Computed values

crystal; symmetry; experiment; theory; remark; mean atomic volume [Å3/atom]
Ni2PdPtFe2; P4/mmm; -; DFT-r2SCAN; -; 12.7
AlCu2Ti; P63/mmc; AlCu2Ti (Fm-3m): volume 13.66 Å³/atom (diffraction); PET-OMAD-S (machine-learned potential); -; 13.7
Cu2CoSc3; Cmmm; -; SevenNet-0 (machine-learned potential); -; 16.6
GeTiSe3; R-3; -; r2SCAN+rVV10; -; 22.8
CuPS3; C2/m; -; DFT (LDA); doubtful: it relaxed to a cell whose proportions differ from the given one's by over 8%; 17.9
Nb2N3; Pnma; -; PET-OMAD-S (machine-learned potential); -; 9.8
MoVNbSi; Ama2; -; PET-OMat-S (machine-learned potential); -; 14.9
YGdC4; Cmmm; -; DFT-PBEsol; -; 13.7
Cu2Fe4Zr3Hf; P1; -; DFT-PBEsol; -; 15.0
SnCuPt4; C2/m; -; MACE-MPA-0 (machine-learned potential); -; 15.9
Zn2Pt2La; I4/mmm; -; PET-OMAD-S (machine-learned potential); -; 19.1
ZrCa2O4; Pbam; -; r2SCAN+D3(BJ)-ATM; -; 13.1